First-principles data

Ba2SbTaO6 (R-3) by MACE-MPA-0 (machine-learned potential) → frequency of the lowest Γ-point optical mode (negative values denote imaginary frequencies) -90.17 cm⁻¹
rubidium silver indium bromide RbAgIn2Br8 (P-1), pressurized to 1 GPa by DFT (PBE) → CBM effective mass 0.37 mₑ
InGa4P3As2 (R3m), (10-10) plane strained biaxially by +2% by GFN1-xTB (tight binding) → energy relative to the unstrained structure 7.128 meV atom⁻¹, direction-averaged in-plane stress σip (positive for tension) 2.381 GPa
GeSi5N8 (Pm), biaxially strained by +2% in the (001) plane, cell otherwise fixed by HSE06@PBE → calculated direct band gap 5.433 eV
lead yttrium niobium oxide Pb2YNbO6 (Fm-3m) by DFT (PBEsol) → mass density 7.955 g/cc, mean nearest-neighbor separation 2.190 Å, a-axis lattice constant 8.330 Å, ⟨d⟩ from the Y site to its 6 NNs 2.191 Å
In5GaAl2N6Sb2 (Pm) by DFT (LDA) → density of electronic states g(E) within roughly 0.4 eV on either side of the Fermi level 0.148 states/eV per atom
wolframite-type MgWO4, (010) plane strained biaxially by -1% by DFT (r2SCAN) → a-axis lattice constant 4.633 Å, lattice parameter b 5.733 Å, unit-cell parameter c 4.887 Å, mass density 6.962 g/cc, mean nearest-neighbor separation 1.875 Å, shortest O–neighbor distance in the first coordination shell 1.799 Å; vs lab value: MgWO4 (wolframite, P2/c): a = 4.689, b = 5.675, c = 4.928 Å (powder x-ray diffraction, on the paper's own axes); unstrained MgWO4 (P2/c): density = 6.89 g/cm³
HfSnO4 (Pmma), -4.5% biaxial strain in the (100) plane by DFT (r2SCAN) → maximum first-shell Sn–neighbour separation r_max 2.095 Å, strain component in the direction normal to (100) 3.243 %